Formula & Symmetry & experimental value & Theory & Result \\
\hline
BaGa$_2$Ge$_2$O$_8$ & P2$_1$/c & - & revPBE+D3 & E$_f$ -2.0 eV atom⁻¹ \\
dimorphite (tetraarsenic trisulfide) & Pnma & volume = 26.28 Å³/atom (diffraction) & rVV10 & volume 26 Å3/atom \\